Simulation summary

crystal & symmetry & system & theory & remark & calculated band gap [eV] & measured \\
\hline
HfGeO4 & I41/a & - & MN12-L & - & 5.2 & - \\
wurtzite-stannite MgCu2SiS4 & - & +1% (001) biaxial strain, out-of-plane dimension fixed & r²SCAN0 & - & 4.0 & unstrained MgCu2SiS4 (orthorhombic, Pmn21): band gap = 3.2 eV \\
Ba2GaO3Br & #129 & at p = 9 GPa & HSE06 & - & 3.8 & - \\
Pb4Mg2Se5Te & P-3m1 & - & HSE06 & - & 0.8 & - \\
Ag2CdGeTe3S & #1 & P1-ordered, unlike-pair fraction 50% & TPSSh & - & 0.5 & - \\
C8H4As2 & #14 & at p = 4.5 GPa & HSE06+D3(BJ) & doubtful & 1.0 & - \\
Cu2Cd2PSb & R3m & - & N12-SX & - & 0.0 & - \\
Hf4NbCrN6 & #38 & - & rMS-RPBEl & - & 0.0 & - \\
Cu2Te & #129 & - & LDA & - & 0.0 & Cu2Te (phase not stated): optical gap = 1.08 eV \\
Mg5BeSSe5 & #146 & - & evGW0@r²SCAN & - & 4.8 & - \\
AgCN & #160 & - & rev-vdW-DF2 & - & 3.0 & - \\
Mg3SnSi2O8 & #12 & biaxially strained by +1% in the (100) plane & evGW0@PBEsol & - & 4.0 & - \\
H3S2 & #1 & - & HSE06+D3(BJ) & - & 5.0 & - \\
CI3F & Pnma & at 4.5 GPa & r²SCAN+D3(BJ) & - & 1.8 & - \\
Ta2WFe & #123 & magnetic ordering: ferromagnetic & HSE06 & - & 0.0 & - \\
Sr2TeI2 & P-3m1 & - & rev-vdW-DF2 & - & 2.6 & - \\
chalcopyrite CdGeAs2 & - & - & WC & - & 0.0 & band gap = 0.57 eV \\
BeGa2Te4 & #82 & biaxially strained by -1% in the (001) plane & HSE06 & - & 1.6 & - \\
Cu2GaMnSe4 & #121 & - & AM05 & - & 0.0 & - \\
orthorhombic BeSiN2 & Pna21 & - & HSE06@PBE & - & 6.6 & - \\
δ-AuSn & #194 & biaxially strained by -2% in the (0001) plane & HSE06 & - & 0.0 & unstrained AuSn (B8_1, P63/mmc): band gap = 0 eV (a metal, no gap) \\
CuC2N3 & #62 & +2% (001) biaxial strain, out-of-plane dimension fixed & HSE06 & doubtful: the cell isn't fully relaxed & 4.7 & - \\
Ni3SbI3 & Pm & on the lattice of Zn3SbI3 & HSE06 & doubtful & 0.0 & - \\
Ti3CrTe6 & R-3 & - & PBEsol+SOC & - & 0.0 & - \\